Computed values

Task: estimate the PET-OMAD-S (machine-learned potential) result for trigonal ZnTl2Y3 (space group P-3m1).
Answer: vt (polycrystal) 1.675 km s⁻¹ and ΘD (elastic) 192.1 K

Q: What does DFT (LDA) give for ZnInGaSe4 (space group I-4)?
A: The vt (polycrystal) is 2.073 km s⁻¹ and the ΘD (elastic) is 238.5 K.

Experiment gives unstrained PbTiO3 (P4mm) a Debye temperature of 337 K (polycrystal, calorimetric, specific heat).
Q: What does DFT (PBEsol) give for tetragonal PbTiO3 (space group P4mm) (+0.8% biaxial strain in the (001) plane)?
A: The vt (polycrystal) is 2.457 km s⁻¹ and the ΘD (elastic) is 349.3 K.

Task: estimate the DFT (PBEsol) result for trigonal GaBP2 (space group P3m1) (under biaxial strain of +2% in the (0001) plane).
Answer: vt (polycrystal) 4.562 km s⁻¹ and ΘD (elastic) 593.2 K

Q: What does DFT (PBEsol) give for rhombohedral ordered AlP0.75As0.25 (space group R3m)?
A: The vt (polycrystal) is 4.029 km s⁻¹ and the ΘD (elastic) is 483.6 K.

Task: estimate the DFT (PBEsol) result for cubic ordered Zn0.25Cd0.75Se (space group P-43m).
Answer: vt (polycrystal) 1.797 km s⁻¹ and ΘD (elastic) 201.5 K

Q: What does PET-OMAD-S (machine-learned potential) give for tetragonal NiCoSi4 (space group P4/mmm)?
A: The vt (polycrystal) is 3.965 km s⁻¹ and the ΘD (elastic) is 565.8 K.

Task: estimate the DFT (PBEsol) result for orthorhombic ordered Si0.5Ge0.25Sn0.25 (space group Pmm2) (under biaxial strain of +1.5% in the (001) plane).
Answer: vt (polycrystal) 3.200 km s⁻¹ and ΘD (elastic) 364.4 K

Task: estimate the PET-OMAD-S (machine-learned potential) result for monoclinic Mg4CaSrSb4 (space group C2/m).
Answer: vt (polycrystal) 2.497 km s⁻¹ and ΘD (elastic) 269.4 K

Q: What does DFT (PBEsol) give for trigonal AlBN2 (space group P3m1)?
A: The vt (polycrystal) is 6.571 km s⁻¹ and the ΘD (elastic) is 1078 K.

Task: estimate the DFT (LDA) result for Li4I3Br (space group Pm-3m).
Answer: vt (polycrystal) 2.015 km s⁻¹ and ΘD (elastic) 233.2 K

Q: What does DFT (PBEsol) give for orthorhombic Pt2Nb (space group Immm)?
A: The vt (polycrystal) is 2.685 km s⁻¹ and the ΘD (elastic) is 358.2 K.

Q: What does DFT (PBEsol) give for tetragonal ordered Mg0.5Cd0.5O (space group P4/mmm)?
A: The vt (polycrystal) is 3.415 km s⁻¹ and the ΘD (elastic) is 501.6 K.

Q: What does DFT (PBEsol) give for TiMo3 (space group Cmmm)?
A: The vt (polycrystal) is 3.256 km s⁻¹ and the ΘD (elastic) is 436.3 K.

In the lab, AlSb (F-43m) shows a transverse speed of sound of 2.84 km/s and a Debye temperature of 292 K.
Task: estimate the DFT (PBEsol) result for wurtzite aluminum antimonide.
Answer: vt (polycrystal) 2.580 km s⁻¹ and ΘD (elastic) 277.4 K

Q: What does DFT (PBEsol) give for hexagonal ordered Si0.5Ge0.5 (space group P-6m2) (under biaxial strain of +1.2% in the (0001) plane)?
A: The vt (polycrystal) is 3.769 km s⁻¹ and the ΘD (elastic) is 444.7 K.